DFT results

Crystal	Space group	System	Method	Remark	Result	observed
Ca$_3$Al$_3$Sn$_2$VO$_{14}$	#150	-	PBEsol	-	E$_f$ -2.56 eV/atom	-
Rb$_2$MgZn$_2$S$_4$	#12	-	PBEsol	-	θ$_D$^el 277.1 K	-
Ni$_2$Cu	#164	+0.75% isotropic strain within the (0001) plane	PBEsol	-	density of states N(E) averaged over approximately E$_F$ ± 0.2 eV 1.369 states/eV per atom; average band velocity magnitude at E$_F$ 2.433 10⁵ m/s; spin polarisation near the Fermi level -68.53 %; largest local magnetic moment (spin contribution) 0.447 μB; magnetocrystalline anisotropy per atom (positive favours an easy axis over an easy plane) -0.069 meV atom⁻¹; uniaxial magnetocrystalline anisotropy constant K$_u$ (positive for easy axis) -1.034 MJ/m³	-
Au$_6$In$_2$Ge	#12	-	HSE06	-	E$_f$ -0.06 eV/atom	-
In$_7$N$_2$PAs$_4$	#44	pressure: 3 GPa	optPBE-vdW	-	theoretical electronic band gap 0.00 eV	-
VNiSi	#189	-	HSE06	not the ground state	density of states N(E) averaged over approximately E$_F$ ± 0.2 eV 0.237 states/eV per atom; spin polarisation near the Fermi level -42.95 %; G$_{Hill}$ 120.7 GPa; Young's modulus (Voigt–Reuss–Hill average) 298.9 GPa; largest local magnetic moment (spin contribution) 1.526 μB; total energy with respect to the Pnma structure -69.53 meV atom⁻¹	-
ScB$_2$N$_3$	#176	constrained to the AlB$_2$N$_3$ lattice	HSE06	-	theoretical electronic band gap 2.95 eV	-
Pt$_6$Co$_5$Si	#65	-	PET-OMat-S (machine-learned potential)	-	minimum optical phonon frequency ω$_{min}$ at the Γ point (imaginary modes negative) 56.68 1/cm	-
C$_9$H$_8$INO$_2$S	#2	-	r²SCAN+D3(BJ)	-	a-axis length 4.225 angstrom; b lattice parameter 9.231 angstrom; c-axis lattice parameter 13.62 angstrom; crystallographic density D$_x$ 2.030 g/cm3; ⟨d$_{NN}$⟩ 1.244 angstrom; shortest H–neighbor distance in the first coordination shell 1.088 angstrom	a = 4.313, b = 9.435, c = 13.821 Å (298 K, on the paper's own axes)
Pt3PdFe4	P4mm	-	HSE06	doubtful: it includes the strain energy of another functional's geometry	E$_f$ -0.39 eV/atom	-
Ag$_2$CdSTe	#156	-	BEEF-vdW	without LO-TO splitting	highest phonon wavenumber at q = 0 (without LO–TO splitting) 247 1/cm	-
Tl4CdHgSi2S8	P-42m	-	GW (G₀W₀@r²SCAN)	-	theoretical lowest direct bandgap 2.083 eV; median of the energy distribution of optical transitions 5.987 eV	-
ZrRh$_4$Au$_4$	#139	-	PBEsol	-	V/N 15.6 Å³/atom	-
CsHI$_2$	#140	-1.5% axial strain along [100] at fixed cross-section	HSE06	-	theoretical electronic band gap 4.74 eV	-
rock-salt niobium monocarbide	-	+1.6% isotropic strain within the (110) plane	MACE-MPA-0 (machine-learned potential)	-	V/N 11.6 Å³/atom	unstrained NbC (Fm-3m): volume = 11.16 Å³/atom (diffraction)
KRbSn$_2$O$_3$	#166	-	PBEsol	-	V/N 21.9 Å³/atom	-